Simulation summary

rhombohedral Zn3Ga2Se6 (R3, no. 146) | GLLB-SC | calculated minimum direct band gap 2.304 eV
cubic Ba2CrNbO6 (Fm-3m, no. 225) | HISS (remark: not the ground state) | harmonic average of the effective mass of holes over crystal directions 3.116 mₑ | largest atomic spin magnetic moment 2.626 μ_B
tetragonal Sc2As (P4/nmm, no. 129) | DFT (LDA) | lowest q = 0 optical phonon frequency ν_opt (minus sign if imaginary) 123.3 cm⁻¹
monoclinic Sn5GeSi4C2 (Cm, no. 8) | DFT-PBEsol | lowest q = 0 optical phonon frequency ν_opt (minus sign if imaginary) 54.82 cm⁻¹
tetragonal GaAl4N5 (I-4, no. 82) | DFT-PBEsol | directionally averaged long-wavelength refractive index 2.200 | birefringence (n_e − n_o) -0.001
LuZn2SbSO5 (P1) | DFT-r2SCAN | E_f -1.93 eV atom⁻¹
ScGe (Cmcm) | DFT-r2SCAN | longest Sc bond length in the first coordination shell 3.037 Å
tetragonal Zr2Ti2GeSi (P4mm, no. 99) | vdW-DF-cx | density of electronic states g(E) within roughly 0.2 eV on either side of the Fermi level 0.870 states/eV per atom
wurtzite gallium antimonide (P6_3mc, no. 186) | RPA@r2SCAN | energy difference ΔE with respect to the zincblende phase 10.77 meV/atom
tetragonal Na2HgSiS4 (I-42m, no. 121), on the lattice of Ag2HgSiS4 | PET-OMat-S (machine-learned potential) | lowest q = 0 optical phonon frequency ν_opt (minus sign if imaginary) 26.94 cm⁻¹
monoclinic K2SnHfSe4 (P2/m, no. 10) | HISS+SOC | atomic volume 28.2 Å^3/atom
tetragonal CsNa2CuS2 (I4/mmm, no. 139) | BEEF-vdW | atomic volume 29.0 Å^3/atom
SrCaPd2Si2 (P4mm) | DFT-PBEsol | atomic volume 21.1 Å^3/atom
orthorhombic SrGa2S2Se2 (Cccm, no. 66) | DFT-PBEsol | polycrystalline shear wave velocity 2.266 km/s | elastic-constant Debye temperature T_D 257.4 K
β-cristobalite SiO2 (I-42d) | PET-OMat-S (machine-learned potential) | atomic volume 15.6 Å^3/atom [measured: SiO2 (P3221): volume = 12.55 Å³/atom (diffraction)]
orthorhombic SnSi3O8 (Cmmm, no. 65) | DFT-r2SCAN (remark: without LO-TO splitting) | highest phonon wavenumber at q = 0 (without LO–TO splitting) 923 cm⁻¹
Pd3LiAg2O6 (P2/m) | PBEsol+DMFT | max. long-lived d moment (PM state) 0.012 μ_B | max. instantaneous d moment 0.858 μ_B | quasiparticle mass enhancement 1/Z 1.019
monoclinic YAgS2 (C2, no. 5) | PBE0 | calculated energy band gap 2.91 eV
tetragonal BaMgAsH (P4/nmm, no. 129) | DFT-r2SCAN | stiffness matrix element C33 46.35 GPa | stiffness matrix element C44 29.25 GPa | ν (Hill average) 0.219 | longitudinal wave velocity of the polycrystalline aggregate 4.223 km/s | polycrystalline shear wave velocity 2.532 km/s | elastic-constant Debye temperature T_D 292.6 K
orthorhombic lutetium orthovanadate (Cmcm, no. 63) | DFT (LDA) | calculated energy band gap 3.13 eV [measured: LuVO4 (I41/amd): band gap = 3.8 eV (single crystal)]
hexagonal La3CuSnSe7 (P6_3, no. 173) | HISS | calculated minimum direct band gap 2.636 eV
orthorhombic Ca3SeC3 (Cmmm, no. 65), +1% uniaxial strain along [010] | PET-MAD-S 1.6+D3(BJ) (machine-learned potential) | lowest q = 0 optical phonon frequency ν_opt (minus sign if imaginary) 51.86 cm⁻¹
B20 manganese monogermanide, at 5 GPa | DFT-r2SCAN | lattice parameter along the a axis 4.717 Å | calculated density 8.075 g/cm3 | avg. NN distance r_NN 2.410 Å | shortest Ge–neighbor distance in the first coordination shell 2.410 Å | longest Ge bond length in the first coordination shell 2.920 Å | dilatation ΔV/V -5.123 % [measured: MnGe (cubic B20, P213) at ambient pressure: a = 4.795 Å (300 K, synchrotron powder X-ray diffraction)]
monoclinic Fe2Ta2Te5Se (Pm, no. 6) | r2SCAN+D3(BJ) | mean bond length at the Te site for 3-fold coordination 2.746 Å | mean bond length at the Se site for 3-fold coordination 2.445 Å
PtNi3Si2 (P4mm) | MS2 | atomic volume 11.8 Å^3/atom
orthorhombic AlGa3N4 (Amm2, no. 38) | MACE-MPA-0 (machine-learned potential) | atomic volume 11.9 Å^3/atom
LiTa3O8 (Cm) | r2SCAN+D3(BJ)-ATM (remark: doubtful) | harmonic average of the effective mass of holes over crystal directions 3.937 mₑ
tetragonal Ag2In5Al (I4/mmm, no. 139) | r2SCAN+SOC | E_f 0.11 eV atom⁻¹
rhombohedral Ga3Al2N4P (R3m, no. 160), -0.5% biaxial strain in the (10-10) plane | DFT-HSE06 | atomic volume 12.4 Å^3/atom
trigonal VMoSSe3 (P3m1, no. 156) | r2SCAN+D3(BJ) (remark: doubtful: the gap is so narrow that the bands may be crossed or inverted) | calculated energy band gap 0.07 eV
Mo2BGa (P63/mmc) | DFT-HSE06 | density of electronic states g(E) within roughly 0.2 eV on either side of the Fermi level 0.352 states/eV per atom
rhombohedral Sn4MgS5 (R-3m, no. 166), on the lattice of Pb4MgS5 | DFT-PBEsol | lowest q = 0 optical phonon frequency ν_opt (minus sign if imaginary) -32.47 cm⁻¹